In₃GaAl₂N₆ (P3m1, trigonal) by PET-OMAD-S (machine-learned potential) → formation enthalpy -0.51 eV per atom
RbLiBr2 (Immm), at 3 GPa by r²SCAN+D3(BJ)-ATM (remark: without LO-TO splitting) → highest phonon wavenumber at q = 0 (without LO–TO splitting) 433 cm-1
Sr₂ZnO₃ (Immm, orthorhombic) by SevenNet-l3i5 (machine-learned potential) → lowest Γ-point phonon frequency excluding acoustic modes (imaginary reported as negative) 97.63 cm-1
LaRu₂GeAs (I4mm, tetragonal) by PET-OMat-S (machine-learned potential) → atomic volume 19.0 A^3/atom
Sn₃NO₄F₃ (R3, rhombohedral), at 10 GPa by HSE06 (remark: doubtful: two programs disagree under PBEsol) → calculated bandgap 1.66 eV
Rh₃Ga₂Al (P4/mmm, tetragonal), lattice fixed to that of Co₃Ga₂Al by HSE06 → calculated bandgap 0.00 eV
Fe7Al2 (P-3m1), +3.6% biaxial strain in the (0001) plane by r²SCAN → lowest Γ-point phonon frequency excluding acoustic modes (imaginary reported as negative) 88.47 cm-1
RbLi₂Sb (Fm3̄m, cubic) by HSE12 → calculated lowest direct bandgap 2.326 eV, directional harmonic mean hole mass ⟨1/mh*⟩⁻¹ 0.245 mₑ, stiffness matrix element C11 61.36 GPa, stiffness matrix element C12 7.10 GPa, stiffness matrix element C44 -1.59 GPa
Ca₄AsSe₂Cl (I4/mmm, tetragonal) by r²SCAN+D3(BJ) → atomic volume 25.5 A^3/atom
Al4PAs3 (Pmm2) by HLE17 → electron effective mass m* 0.37 mₑ
Pb₂Cd₂S₃Te (R3m, rhombohedral) by vdW-DF3-opt2 → calculated lowest direct bandgap 1.053 eV
FeCoAl2 (Fm-3m), at 5 GPa by HSE06 → calculated bandgap 0.00 eV
PdCu₂Sn₂ (P6̄m2, hexagonal) by AM05 → atomic volume 17.6 A^3/atom
CdHgZn₂Te₄ (P3m1, trigonal) by PBEsol → Hill shear modulus 17.23 GPa, aggregate Young's modulus Y (VRH) 45.79 GPa, stiffness matrix element C11 67.05 GPa, stiffness matrix element C12 33.94 GPa, stiffness matrix element C13 28.46 GPa
TaNiSi (F4̄3m, cubic), biaxially strained by +1% in the (001) plane by MACE-MPA-0 (machine-learned potential) → lowest Γ-point phonon frequency excluding acoustic modes (imaginary reported as negative) 181.1 cm-1
body-centered cubic V, uniaxial [111] strain of +1.5%, laterally clamped by PBEsol → calculated bandgap 0.00 eV; vs measured: unstrained V (Im-3m): band gap = 0 eV (a metal, no gap)
PtNiAl₂ (Fm3̄m, cubic) by r²SCAN → formation enthalpy -0.85 eV per atom
Hg₃ZnS₃Se (P3m1, trigonal) by MACE-MPA-0 (machine-learned potential) → formation enthalpy -0.28 eV per atom
Mg6GeO8 (Fm-3m), at 6 GPa by r²SCAN (remark: without LO-TO splitting) → highest phonon wavenumber at q = 0 (without LO–TO splitting) 645 cm-1
bromellite (BeO), biaxially strained by -0.75% in the (112̄0) plane by Tersoff (force field) → atomic volume 7.3 A^3/atom; vs measured: unstrained BeO (P63mc): volume = 6.90 Å³/atom (diffraction)
TiVC₂ (R3m, rhombohedral) by HSE06 → atomic volume 9.5 A^3/atom
NiSi₂ (Fm3̄m, cubic), biaxially strained by +1.5% in the (110) plane by GFN1-xTB (tight binding) (remark: without LO-TO splitting) → highest phonon wavenumber at q = 0 (without LO–TO splitting) 203 cm-1
reidite (ZrSiO₄), at 15 GPa by r²SCAN → atomic volume 9.3 A^3/atom; vs measured: ZrSiO4 (I41/a) at ambient pressure: volume = 9.81 Å³/atom (diffraction)
BaCo₂Sb₂ (I4/mmm, tetragonal) by HSE06 (remark: doubtful: it relaxed to a cell whose proportions differ from the given one's by over 8%) → stiffness matrix element C44 -8.55 GPa, maximum site-projected spin moment 2.008 Bohr magnetons
Y₃AlHf₂N₄ (Cm, monoclinic) by BEEF-vdW → formation enthalpy -1.19 eV per atom
V2MoSi (Ama2) by r²SCAN → a 4.725 angstrom, b-axis lattice constant 6.720 angstrom, c-axis length 6.726 angstrom, ρ_calc 7.026 g cm⁻³, mean nearest-neighbour (NN) spacing 2.429 angstrom
InAlPAs (R3m), +1% biaxial strain in the (0001) plane by PET-MAD-S 1.6 (machine-learned potential) → E_strained − E_unstrained 2.169 meV per atom, ⟨σ∥⟩ (tension positive) 1.399 GPa
Cd3SeTe2 (P63mc) by PET-MAD-S 1.6 (machine-learned potential) → atomic volume 33.1 A^3/atom
wurtzite CdSe (P63mc), +1% biaxial strain in the (10-10) plane by HSE06 → atomic volume 29.3 A^3/atom; vs measured: unstrained CdSe (P63mc): volume = 28.05 Å³/atom (diffraction)
BaMg₂Cu₂ (I4/mmm, tetragonal), lattice fixed to that of CaMg₂Cu₂ by r²SCAN (remark: without LO-TO splitting) → highest phonon wavenumber at q = 0 (without LO–TO splitting) 301 cm-1
MgY₃C (Pm3̄m, cubic), +2% strain applied along the [110] axis by PBEsol (remark: without LO-TO splitting) → highest phonon wavenumber at q = 0 (without LO–TO splitting) 295 cm-1
Zr₆WPt (I4/mmm, tetragonal), -2.4% strain applied along the [110] axis by PET-MAD-S 1.6 (machine-learned potential) (remark: without LO-TO splitting) → highest phonon wavenumber at q = 0 (without LO–TO splitting) 202 cm-1